{"compound": "OsB", "space_group": "I41md", "method": "DFT (PBEsol)", "volume [Å³/atom]": 10.3}
{"compound": "LaYO4", "space_group": "P1", "system": "+1.5% biaxial strain in the (010) plane", "method": "PET-OMAD-S+D3(BJ) (machine-learned potential)", "volume [Å³/atom]": 14.2}
{"compound": "ordered Ga1.5Al0.5NAs", "space_group": "Pmm2", "method": "r2SCAN meta-GGA", "volume [Å³/atom]": 16.2}
{"compound": "CsLi2As", "space_group": "R-3m", "method": "PBEsol+D3(BJ)", "volume [Å³/atom]": 25.0}
{"compound": "Be2Ti", "space_group": "P6/mmm", "method": "LAK", "volume [Å³/atom]": 11.6}
{"compound": "Mg2YAu2", "space_group": "I4/mmm", "method": "LAK", "volume [Å³/atom]": 22.0}
{"compound": "VAl2", "space_group": "Cmmm", "method": "r2SCAN-L", "volume [Å³/atom]": 14.3}
{"compound": "KNa2Au3As2", "space_group": "R-3m", "method": "DFT-LDA", "volume [Å³/atom]": 22.3}
{"compound": "ordered HgS0.25Se0.5Te0.25", "space_group": "Cmmm", "method": "r2SCAN meta-GGA", "volume [Å³/atom]": 24.1}
{"compound": "ScAuO", "space_group": "P4/nmm", "method": "DFT (PBEsol)", "volume [Å³/atom]": 14.9}
{"compound": "α-Ga2O3", "measured": "Ga2O3 (C2/m): volume = 10.44 Å³/atom (273 K, diffraction)", "method": "r2SCAN+SOC", "volume [Å³/atom]": 9.6}
{"compound": "Ga3AlP3N", "space_group": "Pm", "method": "r2SCAN meta-GGA", "volume [Å³/atom]": 17.5}
{"compound": "scheelite-type SrMoO4", "system": "under biaxial strain of +1.5% in the (100) plane", "measured": "unstrained SrMoO4 (I41/a): volume = 14.55 Å³/atom (diffraction)", "method": "r2SCAN meta-GGA", "volume [Å³/atom]": 14.9}
{"compound": "W2Si3C5", "space_group": "P3m1", "method": "HSE06 hybrid DFT", "volume [Å³/atom]": 11.3}
{"compound": "NbAlCo4", "space_group": "F-43m", "method": "PET-OMat-S (machine-learned potential)", "volume [Å³/atom]": 12.2}
{"compound": "In3B2P2As3", "space_group": "R3m", "method": "PBEsol0", "volume [Å³/atom]": 20.6}